DFT (PBE) run on tetragonal Li₄PbSe₂I₂ [P4/mmm, no. 123] finished: C13 = 14.17 GPa, C33 = 33.10 GPa, C44 = 8.50 GPa, VRH Poisson's ratio = 0.288
vdW-DF-cx run on monoclinic Nb₂WVO₈ [P2/m, no. 10], Se substituting for O (next to 2 Nb and 1 W), 1 in 16 (remark: doubtful: it includes the strain energy of another functional's geometry) finished: ΔE_sub = 5.75 eV
DFT (PBE) run on trigonal ordered Cd₀.₅Hg₀.₅Se [P3m1, no. 156], neutral antisite Cd on the Hg sublattice, 36-atom cell finished: avg. 1NN radial relaxation around the defect (+ outward, − inward) = -0.020 angstrom, maximum displacement of a host atom from its unrelaxed position = 0.022 angstrom
DFT (PBE) run on hexagonal Ti₄InAlC₂ [P-6m2, no. 187], B substituting for C, 1 in 8 finished: mean density of states in a window of roughly ±0.4 eV centred on E_F = 0.397 states/eV per atom
PET-OMat-S (machine-learned potential) run on monoclinic CuInSSe [Cc, no. 9] finished: formation energy from the elements = -0.46 eV/atom
DFT (PBEsol) run on hexagonal LaCl₃ finished: theoretical width of the largest electronic gap close to E_F = 3.885 eV, theoretical gap between the highest occupied and lowest unoccupied levels = 3.885 eV; vs expt.: band gap 7.0 eV
DFT (PBEsol) run on rhombohedral VTaC₂ (10-10) [R-3m, no. 166], 4.4 Å film finished: specific surface energy = 3.92 J/m²
DFT (PBE) run on CuPt-type GaAs₀.₅Sb₀.₅, neutral antisite As on the Ga sublattice (next to 1 As and 3 Sb), 28-atom cell finished: mean density of states in a window of roughly ±0.4 eV centred on E_F = 0.136 states/eV per atom
PET-OMAD-S+D3(BJ) (machine-learned potential) run on Cd5SSe2Te2 [R3m] finished: cell volume per atom = 28.7 Å^3/atom
DFT (PBE) run on tetragonal TiRuO₄ [P-42₁m, no. 113], neutral O vacancy defect (next to 2 Ru and 1 Ti), 24-atom cell finished: mean density of states in a window of roughly ±0.4 eV centred on E_F = 0.506 states/eV per atom
HSE06@PBE run on ZnS, (10-10) slab, about 13 Å thick, with Te for the outermost S finished: theoretical minimum direct energy gap = 1.543 eV
DFT (PBE) run on monoclinic MgSnO₂ (010) [P2₁/m, no. 11], 5.3 Å film finished: ionization energy = 4.44 eV
DFT (PBE) run on ordered In₀.₅Ga₀.₅O, freestanding sheet finished: theoretical electronic band gap = 0.00 eV
DFT (r2SCAN) run on orthorhombic ordered W₀.₅Mo₀.₅Se₂ [Pmma, no. 51], freestanding sheet, 2 layers finished: effective mass of electrons = 0.67 mₑ
DFT (LDA) run on monoclinic Sn₃Ge₆Se₂S₄Te₃ [Cm, no. 8] (remark: doubtful) finished: orientationally averaged effective hole mass (harmonic average) = 0.156 mₑ
AM05 run on orthorhombic PtF₄ (110) [Fdd2, no. 43], 10.1 Å film finished: WF = 8.08 eV